According to r2SCAN, tetragonal Ca₂Rh₄InSn₃ intermetallic (P4̄m2) has a theoretical band gap of 0.00 eV.
At the HSE06 level, triclinic (C₄N₂S₆F₄)(AsF₆)₂ (P1̄) shows a theoretical band gap of 1.23 eV.
According to HSE06, rhombohedral Rb₃Y₃NpSe₈ (rubidium yttrium neptunium selenide) (R3̄m) has a theoretical band gap of 2.35 eV.
At the HSE06 level, La3Si6N11 (P4bm) shows a theoretical band gap of 4.28 eV.
According to r2SCAN, monoclinic Sc₄Zr₂Ga₃N₃ (scandium zirconium gallium nitride) (C2/c) has a theoretical band gap of 0.00 eV.
According to r2SCAN, orthorhombic ZrMoFe intermetallic (Amm2) has a theoretical band gap of 0.00 eV.
At the HSE06 level, triclinic RbFeAs₂O₇ (P1̄) shows a theoretical band gap of 4.21 eV.
According to HSE06, tetragonal La₂Au₄ZnGe₃ (lanthanum gold zinc germanide) (P4̄m2) has a theoretical band gap of 0.00 eV.
At the r2SCAN level, monoclinic PdCu₆Zn₂ intermetallic (C2/m) shows a theoretical band gap of 0.00 eV.
According to r2SCAN, orthorhombic Ni₂BiAs (nickel bismuth arsenide) (Pbcm) has a theoretical band gap of 0.00 eV.
According to HSE06, rhombohedral RbSbTe₂ (R3̄m) has a theoretical band gap of 1.18 eV.
At the r2SCAN level, rhombohedral Ca₂Cu₂Zn₁₅ intermetallic (R3̄m) shows a theoretical band gap of 0.00 eV.
At the HSE06 level, triclinic CrPuO₄(OH)₂ (P1̄) shows a theoretical band gap of 1.34 eV.
At the HSE06 level, orthorhombic CaAc₂H₈ (calcium actinium hydride) (Immm) shows a theoretical band gap of 2.39 eV.
According to HSE06, C8H8CuN4NaO2Se4 (P21/c) has a theoretical band gap of 1.25 eV.
According to HSE06, monoclinic Na₂UN₃ (sodium uranium nitride) (C2/m) has a theoretical band gap of 0.98 eV.
According to HSE06, tetragonal LuU₂N₂Se₃ (I4/mmm) has a theoretical band gap of 0.00 eV.
At the HSE06 level, triclinic FeAuCl₅ (iron gold chloride) (P1̄) shows a theoretical band gap of 0.65 eV.
According to HSE06, monoclinic Sc₄Si₂C (C2/m) has a theoretical band gap of 0.00 eV.
According to HSE06, monoclinic Bi₂Zr₂O₇ (bismuth zirconium oxide) (P2₁) has a theoretical band gap of 4.36 eV. When Bi2Zr2O7 (defect fluorite, Fm-3m) is measured, the band gap is 2.27 eV (powder, UV-Vis-NIR diffuse reflectance).
At the HSE06 level, triclinic MgCoCl₄·8H₂O (P1̄) shows a theoretical band gap of 4.87 eV.
At the HSE06 level, monoclinic PbGe₃S₄ (Pm) shows a theoretical band gap of 1.34 eV.
According to HSE06, Rb2AgBaCl5 (Cmc21) has a theoretical band gap of 4.57 eV.
According to HSE06, Ho4O4(BO3)Cl (P21/c) (remark: 4f levels left out) has a theoretical band gap of 6.47 eV.
According to HSE06, orthorhombic NaYbSiO₄ (Pnma) has a theoretical band gap of 4.88 eV.
According to HSE06, triclinic C₁₅H₁₀BBrF₂N₂ (P1̄) has a theoretical band gap of 2.27 eV.
At the HSE06 level, trigonal RbNaSnF₆ (rubidium sodium tin fluoride) (P3̄1c) shows a theoretical band gap of 7.94 eV.
At the HSE06 level, monoclinic Ba₃SrRu₂O₉ (barium strontium ruthenium oxide) (C2/c) shows a theoretical band gap of 2.81 eV.
At the HSE06 level, cubic CoRuGaGe (cobalt ruthenium gallium germanide) (F4̄3m) shows a theoretical band gap of 0.00 eV.
At the HSE06 level, orthorhombic NiSbAs (Pmn2₁) shows a theoretical band gap of 0.00 eV.
According to HSE06, monoclinic Li₄HfGeO₆ (C2) has a theoretical band gap of 5.84 eV.
According to r2SCAN+rVV10, monoclinic NiPd₃Te₈ (nickel palladium telluride) (C2/m) has a theoretical band gap of 0.00 eV.